Compound & Symmetry & observed & Functional & Bulk modulus K [GPa] \\
\hline
monoclinic Sc₄KO₆ & P2₁/m, No. 11 & - & r2SCAN & 82 \\
rhombohedral NdTlS₂ & R3̄m, No. 166 & - & r2SCAN+rVV10 & 49 \\
Zr4SiCN4 & R3m & - & r2SCAN & 248 \\
monoclinic Pd₃Ni₁₈Ta₇ & C2/m, No. 12 & - & r2SCAN & 240 \\
Cu5Zr12N18 & P-62m & - & PBEsol & 179 \\
monoclinic InSc₈Se₆S₆ & Pm, No. 6 & - & r2SCAN & 43 \\
Ba2PtAu2 & Amm2 & - & r2SCAN & 46 \\
scheelite-type ScVO4 & I41/a & ScVO4 (zircon, I41/amd): bulk modulus 178 GPa (300 K, high-pressure powder XRD) & r2SCAN & 174 \\